Compound  Symmetry  System  Method  Remark  Result  measured
In₄Se₃S₂  C2/m  -  MACE-MPA-0 (machine-learned potential)  -  lowest zone-centre optic mode frequency (negative when imaginary) 52.09 cm⁻¹  -
europium dicarbide (EuC₂)  I4/mmm  biaxial ε∥ = +1%, (001) plane  DFT (PBEsol)  -  lattice parameter a 3.847 angstrom; c 6.414 angstrom; ρ 6.156 g/cm^3; mean nearest-neighbour (NN) spacing 1.708 angstrom; minimum distance from Eu to its nearest neighbors 2.568 angstrom; maximum first-shell bond length around europium 2.794 angstrom  -
niobium germanium carbide MAX phase  P6₃/mmc  -  DFT (LDA)  -  atomic volume 14 Å³/atom  -
Na2In2TeSe3  C2  on the lattice of Ag2In2TeSe3  DFT (PBEsol)  without LO-TO splitting  top zone-centre optical mode 243 cm⁻¹  -
Mg2GeSe4  Fd-3m  -  SevenNet-0+D3(BJ) (machine-learned potential)  -  E_f -0.8 eV atom⁻¹  -
AlB₅N₆  P3m1  biaxial ε∥ = +2.25%, (0001) plane  hybrid DFT (HSE06)  -  calculated bandgap energy 5.3 eV  -
δ-hafnium nitride  -  uniaxial strain ε = -1.2% along [111]  LAK  -  atomic volume 12 Å³/atom  unstrained HfN (Fm-3m): volume = 11.53 Å³/atom (diffraction)
Cd3Hg2Zn3S8  P3m1  -1% biaxial strain in the (0001) plane  DFT (r2SCAN)  without LO-TO splitting  top zone-centre optical mode 340 cm⁻¹  -
Ga₂MnBaGe  P4/mmm  -  hybrid DFT (HSE06)  -  calculated bandgap energy 0.0 eV  -
SiGe₄C  P3m1  uniaxial strain ε = +1.5% along [1-100]  GFN1-xTB (tight binding)  without LO-TO splitting  top zone-centre optical mode 532 cm⁻¹  -
PbCaSO₆  P312  -  MACE-MPA-0+D3(BJ) (machine-learned potential)  without LO-TO splitting  top zone-centre optical mode 639 cm⁻¹  -
Al₃GaN₄  P3m1  uniaxial strain ε = +1.5% along [0001]  DFT (r2SCAN)  -  atomic volume 11 Å³/atom  -
MoTi  Cmmm  -  DFT (PBEsol)  -  atomic volume 15 Å³/atom  -
Ni₄PdCo  P2/m  -  EAM (force field)  -  atomic volume 12 Å³/atom  -
HOF  P212121  at 2 GPa  DD-RSH-CAM  -  calculated bandgap energy 11.7 eV  -
LaScTa2O8  C2  -  DFT (PBEsol)  -  bulk modulus B 147 GPa  -